At the MACE-MPA-0 (machine-learned potential) level, YSc3AlN5 (Imm2) shows a volume of 11.6 Å³/atom.

According to MACE-MPA-0 (machine-learned potential), RhPtO$_{4}$ (Cmmm) (-1.5% [010] uniaxial strain) has a volume of 11.0 Å³/atom.

According to PET-OMat-S (machine-learned potential), gamma-zirconium monohydride (external pressure of 12 GPa) has a volume of 12.0 Å³/atom. When ZrH (P42/mmc) at ambient pressure is measured, the volume is 13.01 Å³/atom (diffraction).

According to SevenNet-0 (machine-learned potential), Co$_{2}$ZrSi$_{2}$ (I4/mmm) has a volume of 13.6 Å³/atom.

According to PBEsol, GaAlP2 (Cm) (+1.6% biaxial strain in the (001) plane) has a volume of 20.7 Å³/atom.

At the PBEsol level, Ta2O5 (Cmmm) (+0.75% uniaxial strain along [010]) shows a volume of 13.9 Å³/atom. In the lab, unstrained Ta2O5 (Pmmm) shows a volume of 12.73 Å³/atom (diffraction).

At the PET-OMat-S (machine-learned potential) level, FeCdGa4Bi4 (C222) (at 4.5 GPa) shows a volume of 23.2 Å³/atom.

At the LDA level, ordered Ga$_{0.25}$Al$_{0.75}$N (Cm) (-1.5% (001) biaxial strain) shows a volume of 10.2 Å³/atom.

At the r2SCAN+rVV10 level, ordered Sc$_{0.8}$Al$_{0.2}$N (Immm) shows a volume of 10.8 Å³/atom.

According to PBE+D3(BJ), HgZn$_{2}$PAs (P4mm) has a volume of 20.8 Å³/atom.

At the GFN1-xTB (tight binding) level, SnSi3 (P3m1) shows a volume of 24.1 Å³/atom.

According to PBEsol, ordered PdTe$_{0.5}$Se$_{1.5}$ (P2$_{1}$) (+2.4% (010) biaxial strain) has a volume of 20.9 Å³/atom.

At the PBEsol level, beta-NiMn shows a volume of 11.8 Å³/atom. When it is measured, the volume is 13.23 Å³/atom (diffraction).

At the PBE level, ferroelectric lithium tantalate shows a volume of 10.8 Å³/atom. When it is measured, the volume is 10.57 Å³/atom (293 K, diffraction).

According to SevenNet-l3i5 (machine-learned potential), tin dioxide (P6$_{3}$/mmc) has a volume of 29.8 Å³/atom. Measurements on SnO2 (P42/mnm) find a volume of 11.91 Å³/atom (diffraction).

At the PBE level, SrCaSn2O6 (Fm-3m) shows a volume of 13.7 Å³/atom.

According to PBEsol, MnCuB$_{8}$ (C2/m) (external pressure of 3 GPa) has a volume of 7.6 Å³/atom.

At the PBEsol level, iron carbonate (R$\bar{3}$c) (external pressure of 5 GPa) shows a volume of 9.0 Å³/atom. In the lab, FeCO3 (R-3c) at ambient pressure shows a volume of 9.76 Å³/atom (diffraction).

At the PBE level, BaSrHf₂O₆ (barium strontium hafnium oxide) (Fm3̄m) (-0.5% (111) biaxial strain) shows a volume of 14.6 Å³/atom.

At the MACE-MPA-0 (machine-learned potential) level, CrMoN2 (P-3m1) (+2% biaxial strain in the (0001) plane) shows a volume of 9.5 Å³/atom.

At the rigid-ion Morse (force field) level, Zr$_{4}$GeO$_{10}$ (Immm) shows a volume of 10.6 Å³/atom.

At the PET-MAD-S 1.6 (machine-learned potential) level, GaAlNAs (P3m1) (-1% (0001) biaxial strain) shows a volume of 16.3 Å³/atom.

According to rev-vdW-DF2, CdLiBi (P4/nmm) has a volume of 24.2 Å³/atom.

At the rVV10 level, PbZnTe$_{2}$ (P6$_{3}$mc) shows a volume of 34.3 Å³/atom.